Calculated properties

* BaSrGa2Ge2 in P4mm: DFT-LDA ΔE_f -0.43 eV per atom
* Ga2Al2As3Sb in C2: HISS longitudinal sound speed in the polycrystalline material 5.392 km s⁻¹, transverse acoustic velocity v_T in polycrystalline form 3.148 km s⁻¹, Debye temperature from elastic constants 360.4 K
* HgGeO3 in R-3c: DFT-LDA (remark: doubtful: it includes the strain energy of another functional's geometry) ΔE_f -1.33 eV per atom
* Cs2Sn2Cl5I in Amm2, (001) in-plane biaxial strain of +2%, no out-of-plane cell relaxation: HSE06 hybrid DFT calculated minimum vertical band gap 2.154 eV, energy relative to the unstrained structure 4.331 meV atom⁻¹, average in-plane normal stress (+ tensile, − compressive) 0.849 GPa
* BaSrPd2As2 in P-3m1: DFT (PBEsol) intrinsic resistivity at 300 K 45.7 μΩ cm
* Ta2WIr in Fm-3m: DFT (PBEsol) intrinsic resistivity at 300 K 26.6 μΩ cm
* B5P2As2Sb in Imm2: PET-OMAD-S (machine-learned potential) Debye temperature from elastic constants 651.9 K
* LuInOSe2 in P4/nmm: DSH calculated minimum vertical band gap 1.635 eV
* Cu2GeSTe2 in Imm2: WC density of states N(E) averaged over approximately E_F ± 0.2 eV 0.282 states/eV per atom
* rock-salt CaO in Fm-3m, at 12 GPa: r2SCAN meta-GGA volume per atom 12.7 A^3/atom [experimental value: CaO (Fm-3m) at ambient pressure: volume = 13.92 Å³/atom (298 K, diffraction)]
* Hf4S5Te3 in Pm: r²SCAN+D3(BJ) length of lattice vector a 6.475 Å, lattice parameter b 3.758 Å, c 12.80 Å, D_calc 6.709 g/cm3, average nearest-neighbour interatomic distance 2.618 Å, lattice parameter β (conventional cell) 92.81 degrees
* Sn4Ge7Si in P3m1, (0001) in-plane biaxial strain of -3%, no out-of-plane cell relaxation: DFT (PBEsol) (remark: without LO-TO splitting) highest phonon wavenumber at q = 0 (without LO–TO splitting) 370 cm⁻¹
* Ca2PtPd in P4/mmm: DFT (PBEsol) ΔE_f -0.70 eV per atom
* RbAu3Si in R3m, ε_biax = +1% in the (11-20) plane: HSE06 hybrid DFT (remark: without LO-TO splitting) highest phonon wavenumber at q = 0 (without LO–TO splitting) 299 cm⁻¹
* V3Co2Ir in C2/m: PET-OMat-S (machine-learned potential) ΔE_f -0.26 eV per atom
* Ba2HgO2Br2 in C2/m, uniaxial strain ε = -1.2% along [001]: DFT (PBEsol) volume per atom 25.4 A^3/atom
* ZrTaC2 in P-3m1: DFT (PBEsol) density of states N(E) averaged over approximately E_F ± 0.4 eV 0.256 states/eV per atom
* Lu2Co2Al in Immm: r2SCAN meta-GGA density of states N(E) averaged over approximately E_F ± 0.2 eV 0.727 states/eV per atom
* Hg2ZnSeTe2 in Imm2, at 6 GPa: DFT (PBEsol) volume per atom 27.3 A^3/atom
* MgAgTe2 in Amm2: r2SCAN meta-GGA density of states N(E) averaged over approximately E_F ± 0.2 eV 0.406 states/eV per atom, average Fermi velocity 5.207 10⁵ m/s, ħω_p (directional average) 3.631 eV, direction-averaged ρλ 23.97 10⁻¹⁶ Ω m²
* Cd9InSb2 in P-3m1: r2SCAN meta-GGA density of states N(E) averaged over approximately E_F ± 0.4 eV 0.321 states/eV per atom
* LaAsS2 in P1, with the lattice vectors of ScAsS2: HISS calculated E_gap 0.30 eV
* Pt8Ag in I4/mmm: BEEF-vdW density of states N(E) averaged over approximately E_F ± 0.4 eV 1.496 states/eV per atom
* RuSi4P4 in P1: SOGGA11 volume per atom 16.6 A^3/atom